DFT results

Fe2SiO4 [Pnma]; HSE06+D3 (remark: D3 may have made this false); lattice parameter along the a axis: 10.365 Å; b: 6.044 Å; cell parameter along the c axis: 4.795 Å; vs experimental value: a = 10.471, b = 6.086, c = 4.818 Å (293 K, diffraction, on the paper's own axes)